DFT results

PET-OMat-S (machine-learned potential) gives GdCo₂ (F4̄3m, no. 216) an enthalpy of formation of -0.15 eV/atom. PBEsol predicts that KSnS2 (R-3m) (+3% uniaxial strain along [0001]) has a unit-cell parameter a of 3.903 angstrom, a unit cell dimension c of 22.79 angstrom, a ρ_calc of 3.678 g/cm³, a mean nearest-neighbor separation of 2.843 angstrom, a shortest K–X distance (X in the first shell) of 3.194 angstrom and a largest K–ligand distance in the first coordination shell of 3.194 angstrom. When unstrained KSnS2 (R-3m) is measured, a = 3.67, c = 25.61 Å (diffraction). PBEsol gives NbReS₄ (P6̄m2, no. 187) (at 6 GPa) a DOS within ~0.2 eV of EF of 0.683 states/eV per atom. PBEsol predicts that Hf₃Ge₃N₈ (P6̄, no. 174) has a me* of 0.33 m_e. PBE gives TiWAl₆ (C2/m, no. 12) a ρ_calc of 5.300 g/cm³, a mean nearest-neighbor separation of 2.697 angstrom, a unit-cell parameter a of 9.277 angstrom, a unit-cell edge length b of 3.801 angstrom, a unit cell dimension c of 7.674 angstrom and a β (conventional cell) of 114.3 degrees. PBE0 predicts that Ga2S3 (P-3m1) has a calculated energy band gap of 1.59 eV. When Ga2S3 (Cc) is measured, the band gap is 3.2 eV. HSE06+D3(BJ) gives BaHgPbSe₃ (P6̄, no. 174) a calculated energy band gap of 1.52 eV. LDA gives Cs₂PbSnI₆ (Pmc2₁, no. 26) ((001) plane strained biaxially by +0.75%) a largest Pb–ligand distance in the first coordination shell of 3.318 angstrom and an ε⊥ (normal to the (001) plane) of -0.875 %. PBEsol predicts that alpha-CsCl (Pm3̄m, no. 221) ((001) plane strained biaxially by -0.75%) has a static εr of 8.1. Experimentally, unstrained CsCl (Pm-3m) has a static permittivity of 7.2. PET-OMAD-S (machine-learned potential) gives Zn₄S₃Se (P3m1, no. 156) a lowest optical-branch frequency at the BZ center (negative for an imaginary mode) of 48.29 cm-1. HSE03 predicts that In₃AlN₄ (Pc, no. 7) has a calculated energy band gap of 1.29 eV. PBEsol predicts that GaAlO₃ (Cm, no. 8) (uniaxial strain ε = +3% along [001]) has a calculated Eg^dir of 3.237 eV. In the lab, GaAlO3 (alloy, R-3c) shows a band gap of 6.45 eV (film, XPS energy-loss onset). PBEsol predicts that Li₂TaNbO₆ (C2, no. 5) (uniaxial strain ε = +2.4% along [010]) has a calculated Eg^dir of 3.810 eV. PBE+D3(BJ) predicts that Ga5PAs4 (I-4) has a me* of 0.03 m_e. GFN1-xTB (tight binding) gives Ga₅P₂As₂Sb (Imm2, no. 44) a Debye temperature from elastic constants of 289.3 K. rev-vdW-DF2 gives Sn₂OH₂ (C2/m, no. 12) ((010) plane strained biaxially by +1.5%) a me* of 0.70 m_e. PBEsol gives MgZr₂O₅ (Cmcm, no. 63) ((001) plane strained biaxially by +1.5%) an E_strain of 5.852 meV atom⁻¹ and an average in-plane stress (tensile positive) of 4.848 GPa. PBE+U gives Sn₂SrCaTi₄O₁₂ (I4/mmm, no. 139) a hole effective mass (harmonic mean over directions) of 0.884 m_e. PBEsol gives TiV₂ (Fd3̄m, no. 227) (using the HfV₂ cell parameters) a total magnetic moment per atom of 0.41 μB per atom. PBE gives AlBN2 (P-4m2) (+2% biaxial strain in the (100) plane, other dimensions held) a static εr of 11.7. HSEsol predicts that Cr₂NiO₃ (P3̄m1, no. 164) has a max. atomic spin moment ms of 2.955 μB. LDA (VWN) predicts that CoAg₂Al (P3m1, no. 156) (at 5 GPa) (remark: doubtful) has a spin polarization near the Fermi level of -27.13 % and a max. atomic spin moment ms of 0.843 μB. PBEsol gives chalcopyrite ZnGeAs₂ (I4̄2d, no. 122) a unit-cell parameter a of 5.661 angstrom, a unit cell dimension c of 11.20 angstrom, a ρ_calc of 5.327 g/cm³ and a mean nearest-neighbor separation of 2.440 angstrom. As measured, it has a = 5.672, c = 11.153 Å (chalcopyrite, 298 K) and a density of 5.327 g/cm³ (chalcopyrite, X-ray). PBEsol predicts that Au2P3 (C2/m) (+1.6% uniaxial strain along [010], other dimensions held) has an E_strain of 2.510 meV atom⁻¹ and a uniaxial stress σ (positive in tension) of 2.733 GPa.